Crystal	Space group	System	experiment	Functional	Remark	Result
AuCu2Sn4	R-3m	(10-11) surface, 11.2 Å film	-	r²SCAN	-	work function 4.32 eV
Co2AgAl (11-20) surface	P3m1	5.4 Å film	-	HSE06	doubtful: it includes the strain energy of another functional's geometry	E_surf 1.39 J m-2
La2Pt3GaSi4	P-4m2	neutral Si vacancy (VSi) (site 2 of 3), 30-atom cell, from the pure elements	-	r²SCAN	-	defect formation enthalpy ΔH_f 1.81 eV
Mg5RhIn2	Amm2	-	-	r²SCAN	-	electronic DOS in a window of about ±0.4 eV centered on the Fermi energy 0.291 states/eV per atom; excess enthalpy over a mechanical mixture of P63/mmc Rh3In and P63/mmc Mg3In -105.6 meV atom⁻¹
FeTi2O5	Cmcm	-	a = 3.756, b = 9.812, c = 10.093 Å (diffraction, on the paper's own axes)	r²SCAN	-	lattice parameter a 3.750 Å; unit cell dimension b 9.712 Å; lattice parameter c 10.08 Å
Y2CuAl7	P4mm	neutral Al-on-Y antisite (next to 16 Al), 30-atom cell, from the pure elements	-	PET-OMat-S (machine-learned potential)	-	defect formation enthalpy ΔH_f 2.94 eV
CuSn2	Pnma	(100) surface, 10.7 Å film	-	r2SCAN+SOC	-	electronic DOS in a window of about ±0.2 eV centered on the Fermi energy 0.395 states/eV per atom
Ga3P2As	P6_3mc	Cd-for-Ga substitution (CdGa) (next to 1 As and 3 P), 1 in 24	-	LDA	doubtful	total magnetization of the cell 0.000 μB; highest spin magnetic moment among all atomic sites 0.000 μB
ZrSnS4	Imma	(110) surface, 5.1 Å film	-	HSE03	-	computed electronic band gap 2.02 eV
ZnInAsSe	R3m	(11-20) surface, 4.2 Å film	-	r2SCAN+SOC	doubtful: it includes the strain energy of another functional's geometry	E_surf 0.39 J m-2
SrMg8Zn4	C2/m	neutral Mg vacancy (VMg) (12-fold site), 26-atom cell	-	PBEsol	-	electronic DOS in a window of about ±0.4 eV centered on the Fermi energy 0.412 states/eV per atom
RbGeVCl6	P312	neutral Ge self-interstitial (Ge_{i}), 27-atom cell	-	LDA	-	total magnetization of the cell 8 μB; highest spin magnetic moment among all atomic sites 2.284 μB
Hf5SnSb2 (101) surface	I4/mcm	7.5 Å film	-	HSE06	-	electronic DOS in a window of about ±0.2 eV centered on the Fermi energy 0.685 states/eV per atom
MgY2Cu2	P4/mbm	(100) surface, 7.6 Å film	-	SCAN+rVV10	doubtful	electronic DOS in a window of about ±0.2 eV centered on the Fermi energy 0.735 states/eV per atom
RhNi3 (111) surface	Pm-3m	8.2 Å film	-	PBEsol+DMFT	-	highest long-lived on-site d-electron moment in the paramagnetic (PM) phase 0.437 μB; largest instantaneous d-shell magnetic moment 1.236 μB; ratio of the quasiparticle effective mass to the band mass 2.087
Ba2PtAuAl4 (010) surface	Amm2	10.7 Å film	-	HISS	-	work function 3.82 eV
calcium hydride iodide	-	2D slab	-	LDA	-	VBM depth below vacuum 6.61 eV
Cs2CuAuCl2Br4 (100) surface	I4/mmm	3.7 Å film	-	HSE06	-	VBM depth below vacuum 6.26 eV
Ba3Y2O6	I4/mmm	(101) surface, 8.5 Å film	-	HSE06	-	VBM depth below vacuum 4.85 eV
PtAg8	I4/mmm	-	-	HSE06	-	electronic DOS in a window of about ±0.4 eV centered on the Fermi energy 0.188 states/eV per atom
Ba2TiNbO6	Fm-3m	neutral H interstitial (H_{i}), 30-atom cell, from the pure elements	-	r2SCAN+rVV10+SOC	-	defect formation enthalpy ΔH_f 1.95 eV
BaSrW2O8	I-4m2	(100) surface, 11.8 Å film	-	r²SCAN	-	computed E_g^dir 5.048 eV
Cd6Se5Te	P31m	-	-	PBEsol	-	Θ_D (elastic) 176.3 K
NaCaCrH6	F-43m	neutral Ca vacancy (VCa), 36-atom cell	-	rMS-RPBEl	doubtful	computed largest energy gap near the Fermi level 1.311 eV
SrAgBiSe3 (010) surface	P2_1/m	8.4 Å film	-	rev-vdW-DF2	-	computed electronic band gap 1.27 eV
silicon monophosphide	P-3m1	neutral Si self-interstitial (Si_{i}), 36-atom cell, P-rich	-	optB88-vdW	doubtful: it includes the strain energy of another functional's geometry	defect formation enthalpy ΔH_f 3.05 eV
Sc6Sn2O	Fm-3m	-	-	HSE06	-	electronic DOS in a window of about ±0.4 eV centered on the Fermi energy 0.946 states/eV per atom
Cd5S2Se3	R3m	-	-	HSE06	-	computed electronic band gap 1.52 eV
Ba2Y2O5 (010) surface	C2/m	4.3 Å film	-	r²SCAN	-	E_surf 0.57 J m-2
Y3Pt2PdIn2Sn (010) surface	Amm2	6.6 Å film	-	PBEsol	-	E_surf 1.60 J m-2
TaWMo5	I4mm	Ti-for-Mo substitution (TiMo) (site 1 of 5), 1 in 25	-	r²SCAN	-	electronic DOS in a window of about ±0.4 eV centered on the Fermi energy 0.479 states/eV per atom
LaRh6In5	Cmmm	-	-	HSE06	doubtful: it includes the strain energy of another functional's geometry	heat of formation -0.70 eV per atom